First-principles data

DFT (r2SCAN) gives the (010) surface of In5NP3As (Imm2) (thickness t = 4.1 Å) an E_vac − E_CBM of 4.4 eV.
HSE06@PBE gives the (100) surface of GaAl2As3 (Imm2) (4.1 Å film) a calculated band gap E_g of 2.6 eV.
DFT-PBEsol predicts that K9Te3HF2 (P-3m1) has a conduction-band effective mass of 0.39 m0.
PBE0@PBE predicts that the (100) surface of Zn3S2Se (Imm2) (thickness t = 7.7 Å) has a calculated minimum direct band gap of 4.196 eV.
DFT-PBE predicts that hexagonal tungsten disilicide (P6222) has a lattice parameter a of 4.615 Å and a cell parameter along the c axis of 6.646 Å. Experiment gives it a = 4.614, c = 6.414 Å (hexagonal).
PBE+D3(BJ) predicts that ordered In0.5Ga0.5As (P3m1) has an atomic volume of 26 Å³/atom.
DFT-PBEsol gives the (100) surface of NbMo (Cmmm) (thickness t = 9.7 Å) (remark: doubtful: it includes the strain energy of another functional's geometry) an E_surf of 3.4 J/m2.
SevenNet-0 (machine-learned potential) predicts that H substituting for O in OsO3 (Pm-3m) (1 in 24) has a substitution energy of 1.0 eV.
DFT (LDA) predicts that a sheet of Al2SeS (P63mc) (1 layer) has a calculated band gap E_g of 2.0 eV.
DFT-PBEsol predicts that N-site O (O(N)) (next to 1 In, 3 Sc and 2 Y) in YSc2InN4 (P2/m) (25% O doping) has a calculated maximum gap around the Fermi energy of 0.978 eV and a calculated energy of the lowest unoccupied state relative to the highest occupied state of 0.000 eV.
revPBE predicts that the (110) surface of TiNbSi4 (F222) (thickness t = 8.3 Å) has a calculated band gap E_g of 0.0 eV.
PET-OMAD-S (machine-learned potential) gives InGa2Sn3 (I-4m2) an enthalpy of formation of 0.0 eV per atom.
DFT-PBEsol predicts that a neutral Ta vacancy in TiTaAl6 (Cmmm) (32-atom cell, from the pure elements) has an E_form of 2.2 eV.
r²SCAN+rVV10 gives a sheet of 3R-MoTe2 (R3m) (3 layers) a mean NN distance of 2.720 Å, a distance between the outermost atomic planes of 17.85 Å and an average layer-to-layer distance of 7.134 Å.
DFT (r2SCAN) predicts that a neutral Y vacancy defect (Vac(Y)) in Y2AlSi2 (C2/m) (referenced to the elemental phases, 35 atoms per supercell, biaxial ε_∥ = +1.5% in (001)) (remark: doubtful: it includes the strain energy of another functional's geometry) has an E_form of 4.2 eV.
DFT-PBE gives BaFe2S3 (Cmcm) an atomic volume of 20 Å³/atom. When BaFe2S3 (Cmcm) is measured, the volume is 21.70 Å³/atom (diffraction).
AM05 gives a neutral Mg vacancy defect (Vac(Mg)) in C15 MgCu2 (24-atom supercell) an average DOS within approximately ±0.4 eV of the Fermi level of 0.353 states/eV per atom.
DFT (LDA) predicts that the (001) surface of Sc2GaN3 (I4/mmm) (thickness t = 19.7 Å) has an ionization energy of 3.9 eV.
DFT (r2SCAN) predicts that a neutral W antisite on the Mo site (W(Mo)) in WMoGe2Si2 (Amm2) (36-atom supercell) has an average DOS within approximately ±0.4 eV of the Fermi level of 0.147 states/eV per atom.
SCAN predicts that the (110) surface of KAg3Se2 (C2/m) (thickness t = 8.5 Å) has an E_vac − E_CBM of 3.0 eV.
PBE+D3(BJ) predicts that a 2D sheet of ZrVS2Se2 (Pm) (1L nanosheet) has a cleaving energy of 0.5 J/m2.
DFT (r2SCAN) gives the (010) surface of TiNbO4 (Cmmm) (thickness t = 13.4 Å) a vacuum work function of 4.3 eV.
rev-vdW-DF2 gives a 2D sheet of SnPS3 (R-3) (2-layer slab) a mean NN distance of 2.224 Å, a distance between the outermost atomic planes of 9.774 Å and an average layer-to-layer distance of 6.408 Å.
DFT-PBEsol predicts that a neutral Si antisite on the Ge site (Si(Ge)) (next to 3 Si and 1 Sn) in ordered Sn0.2Ge0.4Si0.4 (Cm) (30-atom supercell) has a calculated energy of the lowest unoccupied state relative to the highest occupied state of 0.197 eV and a calculated maximum gap around the Fermi energy of 0.218 eV.
PBE+D3(BJ) gives vanadium-site Nb (Nb(V)) in WVS2Te2 (P-6m2) (substitution level 1/4) (remark: doubtful) an average DOS within approximately ±0.4 eV of the Fermi level of 0.504 states/eV per atom.
PET-OMAD-S (machine-learned potential) predicts that the (001) surface of Mg3Ru2 (P4132) (3.5 Å film) has an E_surf of 1.4 J/m2.
DFT-PBE gives a neutral Sn vacancy defect (Vac(Sn)) in Ti2CSn MAX phase (P63/mmc) (32-atom supercell) an average outward displacement of the defect's nearest neighbors of -0.001 Å and a largest displacement of a host atom of 0.041 Å.
EAM (force field) predicts that Mg12Co5Ni (C222) (remark: doubtful: it relaxed to a cell whose proportions differ from the given one's by over 8%) has an atomic volume of 19 Å³/atom.
DFT (r2SCAN) predicts that Zr-site Bi (Bi(Zr)) in rock salt zirconium monocarbide (Fm-3m) (substitution level 1/16) has an average DOS within approximately ±0.4 eV of the Fermi level of 0.222 states/eV per atom.
hybrid DFT (HSE06) gives a neutral single vacancy (Vac(Si)) in diamond cubic silicon (Fd-3m) (32-atom supercell) (remark: doubtful) a total spin magnetic moment of the cell of 0.500 μB and a maximum site-projected spin moment of 0.042 μB.
DFT (r2SCAN) predicts that InAl2N3 (Cmc21) has a crystal density of 4.874 g cm⁻³, a mean NN distance of 1.921 Å, a lattice parameter a of 3.230 Å, a lattice parameter b of 17.02 Å, a cell parameter along the c axis of 5.225 Å and an average distance between In and its 4 nearest neighbours of 2.134 Å.
DFT-PBE gives Zn substituting for Si (next to 3 Ni and 6 Pd) in Pd3Ni3GeSi2 (P3) (1 in 6) a lattice parameter a of 6.246 Å, a cell parameter along the c axis of 3.522 Å, a doped-site bond distance d_avg, averaged over the 9 nearest neighbours of 2.556 Å and a ΔV/V (per-atom volumes) of 0.794 %.